- BaZrO₂ in R3m, rhombohedral: PBE lattice parameter a 3.745 Å, cell length c 20.74 Å, ρ_calc 5.153 g/cm^3, average distance from each atom to its closest neighbor 2.183 Å, minimum first-shell distance around Ba 2.629 Å, longest center-to-vertex distance in the Ba coordination polyhedron 2.629 Å
- ordered Sb₂Se₀.₅Te₂.₅ in C2/m, monoclinic, [100] axis strained uniaxially by -1.5%: LDA lattice parameter a 19.42 Å, b 4.225 Å, cell length c 7.327 Å, ρ_calc 6.702 g/cm^3, average distance from each atom to its closest neighbor 2.993 Å, minimum first-shell distance around Te 2.977 Å
- ordered Zn₃Ga₀.₅Al₁.₅O₆ in Cm, monoclinic, [001] axis strained uniaxially by +2%: PBE lattice parameter a 27.95 Å, b 3.128 Å, cell length c 5.590 Å, ρ_calc 5.003 g/cm^3, average distance from each atom to its closest neighbor 1.950 Å, minimum first-shell distance around Al 1.793 Å
- MgPbGe₂N₄ in Cm, monoclinic, under an applied pressure of 7.5 GPa: PBE lattice parameter a 8.956 Å, b 5.556 Å, cell length c 5.163 Å, ρ_calc 6.727 g/cm^3, average distance from each atom to its closest neighbor 1.916 Å, minimum first-shell distance around Pb 2.270 Å
- In₃Al₂GaSe₄Te₂, 2D form, uniaxial ε = +3% along the shortest lattice translation: PBEsol lattice parameter a 4.084 Å, b 20.33 Å, average distance from each atom to its closest neighbor 2.532 Å, thickness t measured between outermost atomic centres 5.519 Å, minimum first-shell distance around Ga 2.434 Å, longest center-to-vertex distance in the Ga coordination polyhedron 2.608 Å
- Ba₂NF in P-3m1, trigonal, (0001) plane strained biaxially by +4.5%: PBE lattice parameter a 4.092 Å, cell length c 6.866 Å, ρ_calc 5.130 g/cm^3, average distance from each atom to its closest neighbor 2.866 Å, minimum first-shell distance around F 3.042 Å, longest center-to-vertex distance in the F coordination polyhedron 3.042 Å
- Cr₆Fe₁₆Si₇ in Fm-3m, cubic: PBE lattice parameter a 11.06 Å
- Ge₂Sb₂SeTe₄ in Cm, monoclinic, (010) plane strained biaxially by -4.5%: PBEsol lattice parameter a 12.66 Å, b 6.006 Å, cell length c 8.916 Å, ρ_calc 6.728 g/cm^3, average distance from each atom to its closest neighbor 2.779 Å, minimum first-shell distance around Sb 2.708 Å
- PdPt2Co3O6 in C2/m: PBEsol lattice parameter a 4.866 Å, b 8.428 Å, cell length c 6.119 Å, ρ_calc 10.56 g/cm^3, average distance from each atom to its closest neighbor 1.910 Å, angle β between the conventional lattice vectors a and c 105.4 °
- CuGaO₂ in P3m1, trigonal: LDA lattice parameter a 3.138 Å, cell length c 5.337 Å, ρ_calc 6.029 g/cm^3, average distance from each atom to its closest neighbor 1.876 Å; vs lab value: CuGaO2 (R-3m): density 6.034 g/cm³ (X-ray)
- SrCu₂B₂O₆ in I4/mcm, tetragonal: PBE (remark: not the ground state) lattice parameter a 9.127 Å, cell length c 6.873 Å, ρ_calc 3.856 g/cm^3, average distance from each atom to its closest neighbor 1.602 Å; vs lab value: a = 9.001, c = 6.655 Å (diffraction); SrCu2B2O6 (tetragonal, I-42m): density 4.1 g/cm³
- FeCoPt in C2/m, monoclinic, (100) plane strained biaxially by +1%: PBEsol lattice parameter a 8.557 Å, b 2.668 Å, cell length c 7.388 Å, ρ_calc 13.47 g/cm^3, average distance from each atom to its closest neighbor 2.569 Å, minimum first-shell distance around Fe 2.556 Å